DFT results

PET-MAD-S 1.6 (machine-learned potential) predicts that a zinc-on-magnesium substitution in Mg3Sr4 in Cmmm, #65 (substitution level 1/12) has a substitution energy of 0.28 eV. r2SCAN gives a neutral Ni vacancy in ZrNi4P2 in P42/mnm (28-atom cell, from the pure elements) a defect formation energy of 1.08 eV. r2SCAN gives Mo7TaW in Imm2, #44 a volume of 15.9 Å³/atom. PBEsol gives MgZnPb4Sn4Te10 in Pm a volume of 31.0 Å³/atom. HSE03 gives CdSnYb (10-10) in P-62m, #189 (film 19.4 angstroms in thickness) a calculated band gap of 0.00 eV. In the lab, bulk CdSnYb (P-62m) shows a band gap of 0 eV (a metal, no gap). PET-MAD-S 1.6 (machine-learned potential) predicts that ordered LiAl0.25Ga0.75Se2 in I-4m2, #119 has a transverse speed of sound in a polycrystal of 2.263 km/s and an elastic Debye temperature of 263.9 K. EV93 predicts that a gold-on-nickel substitution (16-fold site) in NbNi5 in F-43m, #216 (20% Au doping) has a density of states within about 0.4 eV of the Fermi level of 0.770 states/eV per atom. PBEsol predicts that Ir8AgPtCu2 in Imm2 has a bulk modulus of 305 GPa. r2SCAN gives a (11-20) surface slab of AsCuSr (thickness t ≈ 8 Å (ordered-cell indices), Bi substitution at the outermost As sites) a calculated band gap of 0.00 eV. r2SCAN predicts that a cadmium-on-copper substitution in Cu2I4Zn in I-42m, #121 (substitution level 1/10) has a net spin moment of the cell of 1 μB and a largest spin moment on one atom of 0.399 μB. PBEsol predicts that YSc2Ir3 in P4/mmm has a volume of 17.2 Å³/atom. HSE06 gives a silicon-on-bismuth substitution in BiKLi6O6 in R-3m, #166 (substitution level 1/4) (remark: doubtful: it includes the strain energy of another functional's geometry) a substitution energy of -2.28 eV. PBEsol gives the (010) surface of InGaB2As4 in P1 (7.4 Å film) a surface energy of 0.60 J/m2. SG4 predicts that CHf2Zn (11-20) in R-3m, #166 (film 4.9 angstroms in thickness) (remark: doubtful: it includes the strain energy of another functional's geometry) has a surface energy of 2.57 J/m2. LDA gives Hg3Pb3S3SeTe2 in Cm, #8 (remark: doubtful: it includes the strain energy of another functional's geometry) an energy of mixing from Pb3Hg3SeTe5 and Pb3Hg3SeS5 in the Cm structure of 25.91 meV/atom. HSE06 predicts that Br4Cs2I2Th in I4/mmm, #139 (remark: doubtful) has a hole mass (harmonic mean over directions) of 1.401 m_e.